crystal; symmetry; system; method; remark; result; experimental value
NaCl-type samarium monobismuthide; -; -; r2SCAN+rVV10; -; volume 32.6 Å³/atom; volume = 32.19 Å³/atom (diffraction)
Ge1 P4 Rb2 Zn3; C222; -; r2SCAN+rVV10; -; net magnetic moment 0.00 μB/atom; -
alpha-hafnium oxyphosphate; -; -; r²SCAN; -; "shear modulus 55 GPa; Young's modulus 138 GPa"; -
Hf2TlC MAX phase; -; spin-unpolarized; r²SCAN; -; formation energy -0.72 eV/atom; -
8H-carborundum; -; Al-for-Si substitution (Al_Si); the study of a defect in DD-RSH-CAM (in r2SCAN's lattice); -; "defect's acceptor level by DD-RSH-CAM, above the valence-band top 0.73 eV; defect's deepest level by DD-RSH-CAM, from the nearer band edge 0.73 eV"; -
Cu3 Ge1 O4; Pmn21; -; r2SCAN+rVV10; the magnetic order is undecided; net magnetic moment 0.12 μB/atom; -
Ca1 Sn4 Te5; R-3m; -; r2SCAN+rVV10; -; "density 5.98 g/cm³; energy above competing phases 27 meV/atom; cohesive energy 3.45 eV/atom"; -
bismuth disulfide; C2/m; -; rev-vdW-DF2; -; exfoliation energy 29.6 meV/Å²; -
Fe2 O8 P2 Sr1; P21/c; -; r2SCAN+U; -; "largest atomic moment 3.43 μB; magnetisation 0.00 T; lead of parallel spins over the best other order -3 meV per magnetic atom"; -
AuCu3-type NdPt3(111) surface; -; -; DFT-LDA; -; surface energy 1.75 J/m2; -
chalcopyrite magnesium germanium diarsenide; -; -; HSE; -; "complexity factor of the holes in HSE06 0.9; hole mass in HSE06, in the lightest direction 0.21 mₑ; hole mass in HSE06, in the heaviest direction 0.48 mₑ; least vertical distance from the holes' band to the next, near its edge, in HSE06 0.12 eV; assured complexity factor of the holes in HSE06 0.9; assured density-of-states mass of the holes in HSE06 0.32 mₑ"; -
As1 Ca2 I1; R-3m; -; r²SCAN; -; formation energy -1.65 eV/atom; -
Ge3 Ni1 Tm1; Cmmm; -; r²SCAN; -; bulk modulus 110 GPa; -
Ag1 La1 Na1 Si3; Fmmm; -; r²SCAN; -; "shear modulus 40 GPa; Young's modulus 100 GPa"; -
Ba3 O8 Ta2; R-3m; -; r²SCAN; -; "depth of the self-trapped electron's level 2.82 eV; electron self-trapping energy 0.88 eV"; -
Nb3Ga; P42/n; -; r2SCAN+rVV10; -; "density 8.29 g/cm³; energy above competing phases 86 meV/atom; cohesive energy 6.04 eV/atom; states at Fermi level 0.83 per eV per atom"; -
Ca8 O16 Sn1 Zn7; Cm; -; r2SCANh; -; "calculated band gap with spin-orbit coupling 2.13 eV; density 4.85 g/cm³; energy above competing phases 116 meV/atom"; -
As2 La1 Pd2(116) surface; I4/mmm; -; r²SCAN; -; surface energy 0.83 J/m2; -
disodium chromate; Cmcm; -; r²SCAN; -; "density 2.84 g/cm³; energy above competing phases -134 meV/atom; cohesive energy 4.49 eV/atom"; density = 2.723 g/cm³ (orthorhombic, 298 K), cohesive energy = 2950.1 kJ/mol, or 4.368 eV per atom (enthalpy of atomisation at 298.15 K)
BWO; C2/m; -; DD-RSH-CAM with spin-orbit coupling; -; calculated band gap 3.66 eV; -
Al1 La3 Mg1 O8 Sr1; Amm2; -; HSE; -; net magnetic moment 0.00 μB/atom; -
CeZnSbO; P4/nmm; -; r2SCAN+rVV10; -; calculated band gap 0.00 eV; -
ZnTi5N6; C2/m; -; r²SCAN; -; volume 9.5 Å³/atom; -
weberite-type Y3TaO7; C2221; -; r²SCAN; -; bulk modulus 148 GPa; -
Ba1 Mn2 O3(101) surface; Immm; -; r²SCAN; -; surface energy 0.98 J/m2; -
Ca1 N2 Zr1; R-3m; -; HSE; or more; least vertical distance from the electrons' band to the next, near its edge, in HSE06 3 eV; -
Lu2Cu2Ag; P4/mbm; -; r²SCAN; -; volume 19.0 Å³/atom; -
Fe3GaSi2; P6/mmm; (20-21) surface; r²SCAN; -; work function 4.58 eV; -
magnesium metagermanate(011) surface; Pbca; -; r²SCAN; -; surface energy 1.24 J/m2; -
Ca8 O38 P1 Ta11; P2; -; r2SCANh; -; volume 13.3 Å³/atom; -
Au1 Bi1 O2; P63/mmc; -; HSE; -; "calculated least direct gap 2.17 eV; calculated band gap with spin-orbit coupling 1.29 eV"; -
NaCuO2; C2/m; -; derived from r2SCAN, and from the RPA on the lowest face (on RPBE's orbitals, with r2SCAN's relaxation); -; Griffith toughness by the RPA 0.265 MPa √m; -